First-principles data

Calculations on the (100) tetragonal TlGaSe2 surface (#140) (4.0 Å thick) with MS1 yield a computed smallest direct gap of 0.959 eV. With r²SCAN, we obtain for monoclinic ScIn4AlN6 (#5) a computed widest gap near the Fermi level of 1.377 eV and a computed gap between filled and empty levels of 1.377 eV. With HSE, we obtain for a two-dimensional crystal of trigonal SnB2O3F2 (#157) (1 ML) a computed band gap of 5.21 eV. Experiment gives bulk SnB2O3F2 (P31m) a band gap of 5.1 eV (powder, UV-vis reflectance). Calculations on triclinic Mg6Ti11BiO30 (#1) with optB86b-vdW yield a largest spin moment on one atom of 0.163 μB.